Computed values

Within GGA-PBE, HfSnSi2O8 (P1) is found to have a cell volume per atom of 20.0 Å3/atom.
Within PBE0@PBE, the (11-20) facet of ZnMgO2 (R-3m) (slab thickness = 6.1 Å) is found to have a calculated minimum direct energy gap of 3.458 eV. In the lab, ZnMgO2 (alloy, P63mc) shows a band gap of 4.5 eV (film).
Within LDA, the (110) facet of TaTiC2 (P4/mmm) (slab thickness = 8.8 Å) is found to have a WF of 4.23 eV.
Within GGA-PBE, the (010) facet of FeB-type TiSi (slab thickness = 7.3 Å) is found to have a WF of 3.94 eV.
SnMg4GeSi2O12 (P1) was studied in rSCAN (remark: doubtful: it includes the strain energy of another functional's geometry), where its excess enthalpy over a mechanical mixture of Cc Mg2GeSiO6 and Cc Mg2SnSiO6 equals 13.75 meV/atom.
Neutral antimony on the tellurium site (Sb_Te) (next to 3 Bi) in BiSbTe3 (R3m) (supercell size: 35 atoms, reference: pure elements) was studied in r2SCAN+D4 (remark: doubtful: it includes the strain energy of another functional's geometry), where its defect formation enthalpy ΔHf equals 0.80 eV.
The (11-20) facet of Al3GaP2Sb2 (R3m) (slab thickness = 8.3 Å) was studied in GGA-PBE, where its mean NN distance equals 2.477 Å, its geometric slab thickness excluding atomic radii equals 7.349 Å and its shortest interatomic distance equals 2.334 Å.
Ga4As3P (P-43m) was studied in GFN1-xTB (tight binding), where its excess enthalpy over a mechanical mixture of F-43m GaP and F-43m GaAs equals -14.60 meV/atom.